Calculated properties

Within Boltzmann equation in PET-MAD, on a structure that the potential relaxed and DFT didn't, Y3ScO6 (Ia-3) (temperature: 300, grain: 20) is found to have a mean lattice thermal conductivity at 300 K by the Boltzmann equation in a learned potential of 8.21 W/(m K), a lattice thermal conductivity in its best direction at 300 K by the Boltzmann equation in a learned potential of 8.21 W/(m K), a lattice thermal conductivity in its worst direction at 300 K by the Boltzmann equation in a learned potential of 8.21 W/(m K), a ratio of the best direction's lattice thermal conductivity to the worst's at 300 K by the Boltzmann equation in a learned potential of 1.00, a mean lattice thermal conductivity with one isotope of each element at 300 K by the Boltzmann equation in a learned potential of 8.21 W/(m K) and a mean width of the phonons, as a share of their frequency, at 300 K by the Boltzmann equation in a learned potential of 1.80 %.
CuGa3As2Te2 (P-4m2) (temperature: 300) was studied in Boltzmann equation in PET-MAD, on a structure that the potential relaxed and DFT didn't, where its mean lattice thermal conductivity at 300 K by the Boltzmann equation in a learned potential equals 12.91 W/(m K), its lattice thermal conductivity in its best direction at 300 K by the Boltzmann equation in a learned potential equals 14.57 W/(m K), its lattice thermal conductivity in its worst direction at 300 K by the Boltzmann equation in a learned potential equals 9.59 W/(m K), its ratio of the best direction's lattice thermal conductivity to the worst's at 300 K by the Boltzmann equation in a learned potential equals 1.52, its mean lattice thermal conductivity with one isotope of each element at 300 K by the Boltzmann equation in a learned potential equals 13.24 W/(m K) and its mean width of the phonons, as a share of their frequency, at 300 K by the Boltzmann equation in a learned potential equals 0.70 %.
Within Boltzmann equation in PET-OMat, on a structure that the potential relaxed and DFT didn't, ZnNiMnO4 (Imma) (temperature: 300) is found to have a mean lattice thermal conductivity at 300 K by the Boltzmann equation in a learned potential of 17.82 W/(m K), a lattice thermal conductivity in its best direction at 300 K by the Boltzmann equation in a learned potential of 20.68 W/(m K), a lattice thermal conductivity in its worst direction at 300 K by the Boltzmann equation in a learned potential of 14.88 W/(m K), a ratio of the best direction's lattice thermal conductivity to the worst's at 300 K by the Boltzmann equation in a learned potential of 1.39, a mean lattice thermal conductivity with one isotope of each element at 300 K by the Boltzmann equation in a learned potential of 18.22 W/(m K) and a mean width of the phonons, as a share of their frequency, at 300 K by the Boltzmann equation in a learned potential of 1.08 %.
Within Boltzmann equation in PET-MAD, on a structure that the potential relaxed and DFT didn't, In3AsTe3 (Cm) (temperature: 300) is found to have a mean lattice thermal conductivity at 300 K by the Boltzmann equation in a learned potential of 2.69 W/(m K), a lattice thermal conductivity in its best direction at 300 K by the Boltzmann equation in a learned potential of 3.54 W/(m K), a lattice thermal conductivity in its worst direction at 300 K by the Boltzmann equation in a learned potential of 2.07 W/(m K), a ratio of the best direction's lattice thermal conductivity to the worst's at 300 K by the Boltzmann equation in a learned potential of 1.71, a mean lattice thermal conductivity with one isotope of each element at 300 K by the Boltzmann equation in a learned potential of 2.72 W/(m K) and a mean width of the phonons, as a share of their frequency, at 300 K by the Boltzmann equation in a learned potential of 1.40 %.
monoclinic aluminum niobate (C2/m) (temperature: 300) was studied in Boltzmann equation in PET-OMAD, on a structure that the potential relaxed and DFT didn't, where its mean lattice thermal conductivity at 300 K by the Boltzmann equation in a learned potential equals 14.90 W/(m K), its lattice thermal conductivity in its best direction at 300 K by the Boltzmann equation in a learned potential equals 19.72 W/(m K), its lattice thermal conductivity in its worst direction at 300 K by the Boltzmann equation in a learned potential equals 11.63 W/(m K), its ratio of the best direction's lattice thermal conductivity to the worst's at 300 K by the Boltzmann equation in a learned potential equals 1.69, its mean lattice thermal conductivity with one isotope of each element at 300 K by the Boltzmann equation in a learned potential equals 14.91 W/(m K) and its mean width of the phonons, as a share of their frequency, at 300 K by the Boltzmann equation in a learned potential equals 1.46 %. Measurements on it find a thermal conductivity of 2 W/(m K) (polycrystal, 90.6% dense, 298 K, laser flash with DSC heat capacity).
Within Boltzmann equation in PET-MAD, on a structure that the potential relaxed and DFT didn't, Hf2(CN2)N2 (P-3m1) (temperature: 300) is found to have a mean lattice thermal conductivity at 300 K by the Boltzmann equation in a learned potential of 4.51 W/(m K), a lattice thermal conductivity in its best direction at 300 K by the Boltzmann equation in a learned potential of 4.62 W/(m K), a lattice thermal conductivity in its worst direction at 300 K by the Boltzmann equation in a learned potential of 4.28 W/(m K), a ratio of the best direction's lattice thermal conductivity to the worst's at 300 K by the Boltzmann equation in a learned potential of 1.08, a mean lattice thermal conductivity with one isotope of each element at 300 K by the Boltzmann equation in a learned potential of 4.54 W/(m K) and a mean width of the phonons, as a share of their frequency, at 300 K by the Boltzmann equation in a learned potential of 3.29 %.
Within Boltzmann equation in PET-MAD, on a structure that the potential relaxed and DFT didn't, AgGaS2 (I-42d) (temperature: 300, grain: 20) is found to have a mean lattice thermal conductivity at 300 K by the Boltzmann equation in a learned potential of 0.97 W/(m K), a lattice thermal conductivity in its best direction at 300 K by the Boltzmann equation in a learned potential of 1.02 W/(m K), a lattice thermal conductivity in its worst direction at 300 K by the Boltzmann equation in a learned potential of 0.88 W/(m K), a ratio of the best direction's lattice thermal conductivity to the worst's at 300 K by the Boltzmann equation in a learned potential of 1.15, a mean lattice thermal conductivity with one isotope of each element at 300 K by the Boltzmann equation in a learned potential of 0.98 W/(m K) and a mean width of the phonons, as a share of their frequency, at 300 K by the Boltzmann equation in a learned potential of 4.04 %. Experiment gives it a thermal conductivity of 0.015 W/(cm K), or 1.5 W/(m K) (chalcopyrite).
Within Boltzmann equation in PET-MAD, on a structure that the potential relaxed and DFT didn't, ordered GaSe0.75S0.25 (P21/m) (temperature: 300) is found to have a mean lattice thermal conductivity at 300 K by the Boltzmann equation in a learned potential of 16.83 W/(m K), a lattice thermal conductivity in its best direction at 300 K by the Boltzmann equation in a learned potential of 25.38 W/(m K), a lattice thermal conductivity in its worst direction at 300 K by the Boltzmann equation in a learned potential of 1.54 W/(m K), a ratio of the best direction's lattice thermal conductivity to the worst's at 300 K by the Boltzmann equation in a learned potential of 16.53, a mean lattice thermal conductivity with one isotope of each element at 300 K by the Boltzmann equation in a learned potential of 17.54 W/(m K) and a mean width of the phonons, as a share of their frequency, at 300 K by the Boltzmann equation in a learned potential of 0.60 %.
Within Boltzmann equation in PET-MAD, on a structure that the potential relaxed and DFT didn't, Zn3GaAlO6 (R3m) (temperature: 300) is found to have a mean lattice thermal conductivity at 300 K by the Boltzmann equation in a learned potential of 13.71 W/(m K), a lattice thermal conductivity in its best direction at 300 K by the Boltzmann equation in a learned potential of 15.67 W/(m K), a lattice thermal conductivity in its worst direction at 300 K by the Boltzmann equation in a learned potential of 9.80 W/(m K), a ratio of the best direction's lattice thermal conductivity to the worst's at 300 K by the Boltzmann equation in a learned potential of 1.60, a mean lattice thermal conductivity with one isotope of each element at 300 K by the Boltzmann equation in a learned potential of 14.19 W/(m K) and a mean width of the phonons, as a share of their frequency, at 300 K by the Boltzmann equation in a learned potential of 1.93 %.
chalcopyrite MgSiAs2 (I-42d) (temperature: 300) was studied in Boltzmann equation in PET-MAD, on a structure that the potential relaxed and DFT didn't, where its mean lattice thermal conductivity at 300 K by the Boltzmann equation in a learned potential equals 25.43 W/(m K), its lattice thermal conductivity in its best direction at 300 K by the Boltzmann equation in a learned potential equals 25.62 W/(m K), its lattice thermal conductivity in its worst direction at 300 K by the Boltzmann equation in a learned potential equals 25.33 W/(m K), its ratio of the best direction's lattice thermal conductivity to the worst's at 300 K by the Boltzmann equation in a learned potential equals 1.01, its mean lattice thermal conductivity with one isotope of each element at 300 K by the Boltzmann equation in a learned potential equals 25.72 W/(m K) and its mean width of the phonons, as a share of their frequency, at 300 K by the Boltzmann equation in a learned potential equals 0.51 %.
Within Boltzmann equation in PET-MAD, on a structure that the potential relaxed and DFT didn't, indium antimonide (InSb) (F-43m) (temperature: 300) is found to have a mean lattice thermal conductivity at 300 K by the Boltzmann equation in a learned potential of 16.43 W/(m K), a lattice thermal conductivity in its best direction at 300 K by the Boltzmann equation in a learned potential of 16.43 W/(m K), a lattice thermal conductivity in its worst direction at 300 K by the Boltzmann equation in a learned potential of 16.43 W/(m K), a ratio of the best direction's lattice thermal conductivity to the worst's at 300 K by the Boltzmann equation in a learned potential of 1.00, a mean lattice thermal conductivity with one isotope of each element at 300 K by the Boltzmann equation in a learned potential of 16.53 W/(m K) and a mean width of the phonons, as a share of their frequency, at 300 K by the Boltzmann equation in a learned potential of 0.98 %. Experiment gives it a thermal conductivity of 16 W/(m K) (sphalerite, 300 K).
Within Boltzmann equation in PET-OMAD, on a structure that the potential relaxed and DFT didn't, zirconium disulfide (ZrS2) (P-3m1) (temperature: 300) is found to have a mean lattice thermal conductivity at 300 K by the Boltzmann equation in a learned potential of 10.88 W/(m K), a lattice thermal conductivity in its best direction at 300 K by the Boltzmann equation in a learned potential of 15.41 W/(m K), a lattice thermal conductivity in its worst direction at 300 K by the Boltzmann equation in a learned potential of 1.84 W/(m K), a ratio of the best direction's lattice thermal conductivity to the worst's at 300 K by the Boltzmann equation in a learned potential of 8.39, a mean lattice thermal conductivity with one isotope of each element at 300 K by the Boltzmann equation in a learned potential of 11.06 W/(m K) and a mean width of the phonons, as a share of their frequency, at 300 K by the Boltzmann equation in a learned potential of 3.50 %. When it is measured, the thermal conductivity is 2.22 W/(m K).
Within Boltzmann equation in PET-OMat, on a structure that the potential relaxed and DFT didn't, Dy2MnTcO6 (P21/c) (temperature: 300) (remark: without scattering by spins) is found to have a mean lattice thermal conductivity at 300 K by the Boltzmann equation in a learned potential of 2.23 W/(m K), a lattice thermal conductivity in its best direction at 300 K by the Boltzmann equation in a learned potential of 2.43 W/(m K), a lattice thermal conductivity in its worst direction at 300 K by the Boltzmann equation in a learned potential of 1.99 W/(m K), a mean lattice thermal conductivity with one isotope of each element at 300 K by the Boltzmann equation in a learned potential of 2.23 W/(m K), a lattice thermal conductivity along a at 300 K by the Boltzmann equation in a learned potential of 2.26 W/(m K) and a lattice thermal conductivity along b at 300 K by the Boltzmann equation in a learned potential of 2.43 W/(m K).
Within Boltzmann equation in PET-MAD, on a structure that the potential relaxed and DFT didn't, HgZn2SeS2 (Cmc21) (temperature: 300) is found to have a mean lattice thermal conductivity at 300 K by the Boltzmann equation in a learned potential of 1.53 W/(m K), a lattice thermal conductivity in its best direction at 300 K by the Boltzmann equation in a learned potential of 1.83 W/(m K), a lattice thermal conductivity in its worst direction at 300 K by the Boltzmann equation in a learned potential of 1.01 W/(m K), a ratio of the best direction's lattice thermal conductivity to the worst's at 300 K by the Boltzmann equation in a learned potential of 1.82, a mean lattice thermal conductivity with one isotope of each element at 300 K by the Boltzmann equation in a learned potential of 1.57 W/(m K) and a mean width of the phonons, as a share of their frequency, at 300 K by the Boltzmann equation in a learned potential of 3.35 %.
HfTaWN5 (Cmc21) (temperature: 300) was studied in Boltzmann equation in PET-MAD, on a structure that the potential relaxed and DFT didn't, where its mean lattice thermal conductivity at 300 K by the Boltzmann equation in a learned potential equals 4.50 W/(m K), its lattice thermal conductivity in its best direction at 300 K by the Boltzmann equation in a learned potential equals 7.45 W/(m K), its lattice thermal conductivity in its worst direction at 300 K by the Boltzmann equation in a learned potential equals 2.73 W/(m K), its ratio of the best direction's lattice thermal conductivity to the worst's at 300 K by the Boltzmann equation in a learned potential equals 2.73, its mean lattice thermal conductivity with one isotope of each element at 300 K by the Boltzmann equation in a learned potential equals 4.50 W/(m K) and its mean width of the phonons, as a share of their frequency, at 300 K by the Boltzmann equation in a learned potential equals 3.52 %.
boron carbide (B4C) (Cm) (temperature: 300) was studied in Boltzmann equation in PET-MAD, on a structure that the potential relaxed and DFT didn't, where its mean lattice thermal conductivity at 300 K by the Boltzmann equation in a learned potential equals 56.34 W/(m K), its mean lattice thermal conductivity with one isotope of each element at 300 K by the Boltzmann equation in a learned potential equals 61.96 W/(m K), its mean width of the phonons, as a share of their frequency, at 300 K by the Boltzmann equation in a learned potential equals 0.39 %, its share of the lattice thermal conductivity that is tunnelling between modes at 300 K by the Boltzmann equation in a learned potential equals 0.79 %, its share of the heat-carrying phonons' scattering that is by four-phonon collisions at 300 K by the Boltzmann equation in a learned potential equals 2.6 % and its free path beyond which half of the heat is carried at 300 K by the Boltzmann equation in a learned potential equals 161.8 nm. Experiment gives B4C (R-3m) a thermal conductivity of 28.8 W/(m K) (ceramic, 298 K).